DFT results

compound, symmetry, functional, V/N [Å^3/atom], measured
K3TeCl, P21/m, r²SCAN+rVV10, 39, -
Zn₁₆IrSi₁₅O₄₈, P1, r²SCAN, 11, -
Y₃Co₄, Immm, r²SCAN, 19, -
PdBe16Sn8Ge7As32, P2, r²SCAN, 21, -
CaTa₁₁Si₂₄, C2, r²SCAN, 15, -
Zr₅Sn₃B, P6₃/mcm, r²SCAN, 21, -
Cd₁₅NiSi₁₆N₃₂, P1, r²SCAN, 12, -
Sc₈NiCu₂, C2/m, r²SCAN, 20, -
Lu2Sn2O7, Fd-3m, r²SCAN, 12, -
MgFeGaO₄, Imma, HSE, 10, -
ZrNbSn, I4/mmm, GGA-PBEsol, 21, -
cubic double perovskite barium magnesium tungstate, -, GGA-PBEsol, 13, volume 13.35 Å³/atom (diffraction)